evGW0@r2SCAN predicts that C1 S2 (Pbcn) has a calculated energy gap of 6.39 eV.

GGA-PBEsol predicts that Na3 Nb2 S11 (C2/c) has a mean atomic volume of 23.7 Å³/atom.

AM05 gives Co1 Se1 (P4_2/mmc) an electronic density of states near the Fermi level (within about 0.2 eV) of 1.089 states/eV per atom and a mean carrier speed at the Fermi energy of 2.437 10⁵ m/s.

In the lab, F3 Sb1 (Ama2) shows a refractive index of 1.574 (at 589 nm, least principal value). GGA-PBEsol gives F3 Sb1 (P6_3/mmc) (remark: doubtful: two programs disagree under PBEsol) an index of refraction at 193 nm of 2.183.

GGA-PBEsol predicts that Na2 O2 Sr1 (P-3m1) has an E_f of -1.86 eV per atom.

PET-OMat-S (machine-learned potential) predicts that Cd4 S1 Se2 Te1 (I-42m) has a softest optical mode frequency at q = 0 (negative if unstable) of 41.44 cm^-1.

HSE03 predicts that CoPd5 (Amm2) has an electronic density of states near the Fermi level (within about 0.2 eV) of 0.533 states/eV per atom, a spin polarisation in the vicinity of the Fermi level of -58.09 % and a maximum local spin moment of 2.523 Bohr magnetons.

As measured, C2H2Cl4 (P21/c) has a volume of 18.25 Å³/atom (150 K, diffraction). r2SCAN+D3(BJ) predicts that C2H2Cl4 (P21/c) has a mean atomic volume of 17.3 Å³/atom.

AM05 gives VW3C2N2 (P3m1) (remark: doubtful: it includes the strain energy of another functional's geometry) an E_f of -0.49 eV per atom.

rev-vdW-DF2 predicts that S6 Sn2 W1 (C2/m) (-1% uniaxial strain along [010]) has a mean atomic volume of 22.2 Å³/atom.

PBEsol+DMFT gives TaNb (I41/amd) a calculated energy gap of 0.00 eV.

GGA-PBEsol predicts that Co2 Ge4 Ni2 Ti3 Zr1 (Pm) has a mean atomic volume of 13.9 Å³/atom.